Crystal & Symmetry & Case & Method & Remark & Result & experiment \\
\hline
Y3Zn9Al2 & C2/m & neutral Y vacancy (17-fold site), 28-atom cell & r2SCAN+SOC & - & DOS within ~0.4 eV of E$_{F}$ 0.455 states/eV per atom & - \\
Fe$_{2}$Co$_{3}$ & - & (0001) surface slab, approximately 8 Å thick, {111} in cubic notation, with palladium replacing the outermost cobalt & PBEsol & - & DOS within ~0.2 eV of E$_{F}$ 0.812 states/eV per atom; near-E$_{F}$ spin polarization -73.53 %; highest spin magnetic moment among all atomic sites 2.890 μ_B & - \\
HfPtAl & P$\bar{6}$2c & - & r2SCAN & - & lattice constant a 7.096 Å; lattice parameter c 7.168 Å & a = 7.092, c = 7.115 Å (polycrystal, X-ray powder diffraction) \\
Mo$_{5}$S$_{6}$Se$_{4}$ & Cm & neutral sulfur interstitial ($\mathrm{S_{i}}$), supercell size: 30 atoms, reference: pure elements & r2SCAN+D3(BJ) & - & ΔE$_{f}$ 3.36 eV & - \\
MgLu$_{2}$TiO$_{6}$ & P2$_{1}$/c & bismuth incorporated on the titanium sublattice (BiTi), 1/4 substitution & HSEsol & - & calculated largest eigenvalue gap in the neighborhood of the Fermi level 2.505 eV; calculated energy gap between occupied and unoccupied states 1.210 eV; total spin magnetic moment of the cell 1 μ_B; highest spin magnetic moment among all atomic sites 0.187 μ_B & - \\
Ca3ZnAl3Sn2 & P31m & Ge substituting for Sn, 1 in 12 & r2SCAN & - & lattice constant a 7.317 Å; lattice parameter c 4.470 Å; avg. dopant–NN distance (9 neighbors) 2.993 Å; atomic volume change ΔΩ/Ω$_{0}$ -0.838 % & - \\
BaVF$_{6}$ & R$\bar{3}$m & (11$\bar{2}$0) surface plane, film 3.7 angstroms in thickness & HISS & - & highest spin magnetic moment among all atomic sites 0.838 μ_B & - \\
CsAuC$_{2}$ & P4/mmm & (110) surface plane, film 13.4 angstroms in thickness & HSE06 & - & calculated E$_{g}$^dir 2.739 eV & - \\
HfZr2Ti2N5 & Immm & neutral Zr vacancy, 50-atom cell & r2SCAN & - & DOS within ~0.4 eV of E$_{F}$ 0.361 states/eV per atom & - \\
Zr$_{6}$NbMoC$_{8}$ & C2/m & neutral niobium antisite on the zirconium site (NbZr) (site 3 of 3), supercell size: 48 atoms, reference: pure elements & r2SCAN+SOC & doubtful: it includes the strain energy of another functional's geometry & ΔE$_{f}$ 0.72 eV & - \\
V$_{2}$Ru$_{3}$Ir$_{3}$ & P$\bar{6}$m2 & neutral vanadium antisite on the ruthenium site, supercell size: 24 atoms, reference: pure elements & r2SCAN & - & ΔE$_{f}$ -0.73 eV & - \\
Hf$_{6}$AlAs$_{2}$ & P$\bar{6}$2m & - & r2SCAN & - & K$_{0}$ 135 GPa & - \\